Computed values

We ran PET-OMAD-S (machine-learned potential) on ZnMg$_{3}$Hg$_{2}$SSe$_{5}$ (Cm, No. 8) and found that its volume per atom is 26 Å³ per atom.

When Ta2W2Mo (R-3m) is calculated with MACE-MPA-0 (machine-learned potential), the volume per atom is 17 Å³ per atom.

We ran r2SCAN+rVV10 on SnS (I4/m) and found that its volume per atom is 29 Å³ per atom. Experiment gives SnS (Pnma) a volume of 24.19 Å³/atom (diffraction).

When WNb$_{8}$ (I4/mmm, No. 139) is calculated with PET-OMAD-S (machine-learned potential), the volume per atom is 17 Å³ per atom.

When BaMnAlIn2 (P4/mmm) is calculated with r2SCAN meta-GGA, the volume per atom is 25 Å³ per atom.

When Sc2S (P63/mmc) is calculated with DFT (PBEsol), the volume per atom is 20 Å³ per atom.

We ran r2SCAN meta-GGA on PtPd4InGe (P4/mmm) and found that its volume per atom is 16 Å³ per atom.

We ran DFT (PBEsol) on WMo$_{4}$Al$_{2}$ (R3m, No. 160) and found that its volume per atom is 15 Å³ per atom.